DFT results

r2SCAN predicts that Ag2Se (Cmcm) has an average volume per atom of 23 Å3/atom. Experiment gives Ag2Se (P212121) a volume of 19.86 Å³/atom (290 K, diffraction).
MACE-MPA-0+D3(BJ) (machine-learned potential) gives orthorhombic La1 O9 Ta3 (Pnma) an average volume per atom of 12 Å3/atom. Experimentally, it has a volume of 12.11 Å³/atom (diffraction).